DFT results

Q: What does DFT-PBEsol give for Hf3NbFe8 (P3m1) (+1.6% uniaxial strain along [0001])?
A: The calculated band gap Eg is 0.0 eV.

Q: What does DFT-PBE give for NaCrSe2 (C2/m) (remark: not the ground state)?
A: The d_min(Na–first shell) is 2.994 angstrom and the longest center-to-vertex distance in the Na coordination polyhedron is 2.996 angstrom.

Q: What does DFT-PBEsol give for SbBN2 (R3m)?
A: The unit-cell edge length a is 2.885 angstrom, the c is 17.53 angstrom, the ρ_calc is 6.330 g cm⁻³, the average nearest-neighbor distance ⟨dNN⟩ is 1.727 angstrom, the d_min(B–first shell) is 1.532 angstrom and the longest center-to-vertex distance in the B coordination polyhedron is 1.711 angstrom.

Task: estimate the DFT-r2SCAN result for LuIn2AlO6 (R3).
Answer: formation enthalpy -2.6 eV per atom

Task: estimate the LDA+SOC result for MgHgI4 (P-4m2).
Answer: calculated band gap Eg 1.3 eV

Task: estimate the DFT-PBEsol result for Sr4AuInN2 (Amm2) (+3.6% strain applied along the [100] axis).
Answer: V/N 25 Å^3/atom

Q: What does DFT-PBEsol give for CaMn2Sb2 (P-3m1) (ε_biax = -2.4% in the (0001) plane, all other strains zero)?
A: The maximum site-projected spin moment is 3.523 μ_B, the E(ε) − E(0) is 9.999 meV/atom and the average in-plane stress (σxx + σyy)/2 (tensile > 0) is -2.659 GPa.
As measured, unstrained CaMn2Sb2 (trigonal CaAl2Si2-type, P-3m1) has an ordered moment of 2.8 μB (for Mn, neutron diffraction).

Task: estimate the GFN1-xTB (tight binding) result for Al4PAs3 (Pmm2) ((001) plane strained biaxially by +3%).
Answer: E(ε) − E(0) 9.208 meV/atom and average in-plane stress (σxx + σyy)/2 (tensile > 0) 2.173 GPa

Task: estimate the PET-OMAD-S (machine-learned potential) result for InGaAsSb (Pm).
Answer: formation enthalpy -0.1 eV per atom

Task: estimate the PET-OMAD-S (machine-learned potential) result for Ti8Al4CN3 (P2/m).
Answer: V/N 13 Å^3/atom

Task: estimate the rVV10 result for LiHgB2C2 (P-3m1).
Answer: unit-cell edge length a 2.777 angstrom, c 9.740 angstrom, ρ_calc 6.463 g cm⁻³ and average nearest-neighbor distance ⟨dNN⟩ 1.924 angstrom

Q: What does MACE-MPA-0+D3(BJ) (machine-learned potential) give for WMoSSe3 (P3m1) (+0.8% strain applied along the [11-20] axis)?
A: The E(ε) − E(0) is 0.780 meV/atom and the uniaxial stress σ (positive in tension) is 1.563 GPa.

Task: estimate the DFT-PBE result for a nanosheet of diindium tritelluride (strained -1% along both in-plane axes).
Answer: density of states within about 0.2 eV of the Fermi energy 0.381 states/eV per atom

Task: estimate the DFT-PBE result for HfReS2Te2 (Imm2).
Answer: unit-cell edge length a 6.893 angstrom, unit cell dimension b 8.157 angstrom, c 10.70 angstrom, ρ_calc 7.554 g cm⁻³, average nearest-neighbor distance ⟨dNN⟩ 2.547 angstrom and d_min(Hf–first shell) 2.438 angstrom

Task: estimate the DFT-HSE06 result for Cs2HgTe (Fm-3m).
Answer: calculated band gap Eg 2.2 eV

Q: What does DFT-PBE give for Mg3SSe2 (P-6m2)?
A: The calculated band gap Eg is 1.8 eV.